First-principles data

## CuTl₃As₂Se₂ [P-4m2, #115]
HSE06 results
theoretical band-gap energy: 0.0 eV

## InGaSSe [R3m, #160]
rev-vdW-DF2 results
theoretical band-gap energy: 0.4 eV

## YScNi₂Al₄ [Amm2, #38]
PBEsol results
theoretical band-gap energy: 0.0 eV

## In₅N₂PAs₂ [R3m, #160]
HISS results
theoretical band-gap energy: 0.0 eV

## Mg₂Zn₃S₅ [Imm2, #44]
RS-DDH results
theoretical band-gap energy: 4.1 eV

## ZnAl2B6 [P6/mmm]
HSE12s+SOC results
theoretical band-gap energy: 0.0 eV

## CuBSSe [I2₁2₁2₁, #24]
DD-RSH-CAM results
theoretical band-gap energy: 2.9 eV

## Cu3AsS4 [Pmn21], +1% biaxial strain in the (100) plane
HSE06 results
remark: doubtful: the result may owe much to the strain of another method's geometry
theoretical band-gap energy: 0.9 eV
expt.: unstrained Cu3AsS4 (Pmn21): band gap = 1.28 eV (powder, diffuse reflectance absorption edge)

## Ba6HfO8 [Fm-3m]
GW (G0W0@r²SCAN) results
theoretical band-gap energy: 3.7 eV

## SnGe₃ [P-4m2, #115], +0.5% biaxial strain in the (001) plane
TPSS results
theoretical band-gap energy: 0.0 eV

## Y8Si5C [I-4], -1.2% biaxial strain in the (001) plane
PBEsol results
theoretical band-gap energy: 0.0 eV

## Al2Sn4O11 [P-1]
MN15 results
theoretical band-gap energy: 5.1 eV

## CaVZnF₆ [P312, #149], +2.4% biaxial strain in the (0001) plane
PBEsol+DMFT results
theoretical band-gap energy: 3.6 eV

## EuZn₃In [I4mm, #107]
WC results
theoretical band-gap energy: 0.0 eV

## TiSe [P63/mmc], -0.5% uniaxial strain along [0001]
LDA results
theoretical band-gap energy: 0.0 eV

## Ga₃AlP₄ [Pm, #6]
LDA results
theoretical band-gap energy: 1.3 eV